Computed values

GFN1-xTB (tight binding) run on ZrSnPt3Se10 (space group P3m1) (remark: doubtful: it relaxed to a cell whose proportions differ from the given one's by over 8%; without LO-TO splitting) finished: highest phonon wavenumber at q = 0 (without LO–TO splitting) = 237 1/cm
GFN1-xTB (tight binding) run on ordered Si0.5Ge0.5 (space group P3m1), at 4.5 GPa (remark: without LO-TO splitting) finished: highest phonon wavenumber at q = 0 (without LO–TO splitting) = 366 1/cm; vs measured: Si0.5Ge0.5 (diamond-type random alloy, Fd-3m): highest zone-centre phonon = 490 cm⁻¹ (film, 300 K, Raman scattering)
r²SCAN run on SnZn4Se5 (space group Imm2), +1% biaxial strain in the (001) plane, other dimensions held (remark: without LO-TO splitting) finished: highest phonon wavenumber at q = 0 (without LO–TO splitting) = 217 1/cm
r²SCAN run on Sr2Au (space group Pnnm), +2.4% biaxial strain in the (010) plane, other dimensions held (remark: without LO-TO splitting) finished: highest phonon wavenumber at q = 0 (without LO–TO splitting) = 121 1/cm
LDA run on PdSnBi2 (space group Cmmm), on the lattice of PdSnSb2 (remark: without LO-TO splitting) finished: highest phonon wavenumber at q = 0 (without LO–TO splitting) = 200 1/cm
HSE06 run on AgHg2Ga (space group R3m) (remark: without LO-TO splitting) finished: highest phonon wavenumber at q = 0 (without LO–TO splitting) = 143 1/cm
PET-OMAD-S (machine-learned potential) run on ordered BeSe0.25Te0.75 (space group P-4m2) (remark: without LO-TO splitting) finished: highest phonon wavenumber at q = 0 (without LO–TO splitting) = 558 1/cm
SevenNet-l3i5 (machine-learned potential) run on Mg2CdHgZnSe5 (space group Cm) (remark: without LO-TO splitting) finished: highest phonon wavenumber at q = 0 (without LO–TO splitting) = 279 1/cm
GFN1-xTB (tight binding) run on BeCu2BrCl3 (space group Cm) (remark: without LO-TO splitting) finished: highest phonon wavenumber at q = 0 (without LO–TO splitting) = 560 1/cm
SevenNet-0 (machine-learned potential) run on Pb6ZnSe7 (space group I4/mmm) (remark: without LO-TO splitting) finished: highest phonon wavenumber at q = 0 (without LO–TO splitting) = 194 1/cm
r²SCAN run on orthorhombic perovskite LaYO3 (remark: without LO-TO splitting) finished: highest phonon wavenumber at q = 0 (without LO–TO splitting) = 608 1/cm
MACE-MPA-0 (machine-learned potential) run on Ba2IrO4 (space group I4/mmm), -1% uniaxial strain along [110] (remark: without LO-TO splitting) finished: highest phonon wavenumber at q = 0 (without LO–TO splitting) = 495 1/cm